WMoTe2Se2, 2D slab by HSE06@PBE => electron affinity (EA) 3.23 eV
hexagonal InN (11-20) surface, 5.3 Å film by MACE-MPA-0+D3(BJ) (machine-learned potential) => surface energy σ 1.68 J m⁻²
hexagonal ZnTe (P63mc) by HSE06@PBE => calculated energy gap 2.25 eV; vs observed: ZnTe (P63mc): band gap = 2.3 eV (nanostructure, micro-photoluminescence of single nanowires at room temperature)
2H-SiC (10-10) surface (P63mc), 13.4 Å film, hydrogen-capped by DFT-LDA => ionization potential (IP) 4.89 eV
Sr2HfRuO6 (I4/m) by DFT (PBE) => lowest optical-branch frequency at the BZ center (negative for an imaginary mode) -44.72 1/cm
AlTaO4 (Pbcn) by DFT (PBE) => calculated smallest direct gap 3.433 eV
SnSi3 (tin silicide) (P-4m2), substitutional Ga impurity at the Si site (next to 2 Si and 2 Sn), 1 in 24 by DFT (PBEsol) (remark: doubtful: it includes the strain energy of another functional's geometry) => ΔE_sub 0.04 eV
NaAgF2 (sodium silver fluoride) (P4/mmm) by DFT (r2SCAN) (remark: doubtful: it includes the strain energy of another functional's geometry) => energy relative to the composition-weighted average of AgF and NaF in their Fm-3m forms 34.85 meV/atom
Nb3VSe4Te4 (P3m1), substitutional I impurity at the Te site (site 3 of 4), 25% I by PBE+D3(BJ) => average DOS within approximately ±0.4 eV of the Fermi level 0.567 states/eV per atom, spin polarization near the Fermi level -4.98 %, cell spin magnetic moment 0.857 μ_B, largest local magnetic moment (spin contribution) 0.805 μ_B
β-MoB (Cmcm), neutral Mo vacancy, 28-atom cell, Mo-rich by DFT (PBEsol) => formation energy E_f 2.53 eV
ScVSi4 (F222), (110) surface, 6.3 Å film by DFT (PBE) => workfunction 4.12 eV
SnSi3O8 (P2/m), N substituting for O (site 4 of 4), 6.25% N by DFT (PBEsol) => calculated largest gap near E_F 1.783 eV, calculated energy separation between the highest filled and lowest empty states 0.160 eV
Co2GaSn (P4/mmm), (110) surface, 8.6 Å film by DFT (PBE) => average DOS within approximately ±0.2 eV of the Fermi level 0.755 states/eV per atom, spin polarization near the Fermi level -9.29 %, largest local magnetic moment (spin contribution) 0.714 μ_B
Pb2Si4C5Ge (Cm) by DFT (r2SCAN) (remark: doubtful: a reported test of magnetic order or of stability may not show what is said of it) => mean atomic volume 17.6 A^3/atom
gamma-MoNi3 (100) surface, 4.2 Å film by PW91 => surface energy σ 2.36 J m⁻²
Hf2ZrS3Se3, neutral S vacancy (next to 2 Hf and 1 Zr) in a sheet, 27-atom cell by WC (remark: doubtful) => workfunction 4.89 eV